Calculated properties

Al2OsLa (Cmcm, orthorhombic) | DFT-r2SCAN | cell volume per atom: 21 Å3/atom
LiLuSe2 (R-3m) | DFT-HSE06 | net magnetization: 0.0 μB per atom
lithium zinc thiophosphate (P-42c, tetragonal) | DFT-HSE06 | computed electronic band gap: 3.7 eV [lab value: LiZnPS4 (I-4): optical gap = 3.38 eV (at an unstated temperature)]
AlRu2Sc (Fm-3m, cubic) | DFT-PBE | cell volume per atom: 15 Å3/atom
TcAg2Cl6 (Fm-3m, cubic) | r2SCAN+rVV10 | net magnetization: 0.0 μB per atom
NbHf2InO8 (P1, triclinic) | DFT-r2SCAN | computed electronic band gap: 3.4 eV
TiHg3S2F6 (P-3m1, trigonal) | DFT-HSE06 | computed electronic band gap: 4.2 eV
AuCo3N (Pm-3m, cubic) | DFT-PBE | crystallographic density Dx: 11.43 g/cm3 | ΔE vs. competing phases: 44 meV per atom | energy of cohesion: 4.63 eV/atom | electronic DOS g(EF): 0.89 per eV per atom
IrLiH8 (P42/n, tetragonal) | DFT-r2SCAN | crystallographic density Dx: 3.93 g/cm3 | ΔE vs. competing phases: 76 meV per atom | energy of cohesion: 2.84 eV/atom
InRbH2 (Cmcm, orthorhombic) | r2SCANh | net magnetization: 0.0 μB per atom
Na4Co3FeO8 (R-3m) | r2SCAN+U (remark: the magnetic order is undecided) | net magnetization: 0.1 μB per atom
K2MnCrSe4 (I-4) | DFT-PBE | largest local moment: 3.87 Bohr magnetons | magnetization: 0.34 T | modulus of the electron spin polarization P(EF): 100 % | magnetic energy difference ΔE = E_other − EFM (lowest-energy other order): 9 meV per magnetic atom
ScMnCo3Ni (R3m) | DFT-r2SCAN | computed electronic band gap: 0.0 eV
C5H10PN (P1) | r2SCAN+D4 | net magnetization: 0.0 μB per atom
Y(OH)F2·H2O (Pnma, orthorhombic), orbitals: F H O Y | r2SCAN+rVV10 | computed Eg (freestanding monolayer): 5.31 eV
wulfenite (lead molybdenum oxide) (I41/a, tetragonal) | DFT-r2SCAN | computed lowest direct bandgap: 3.13 eV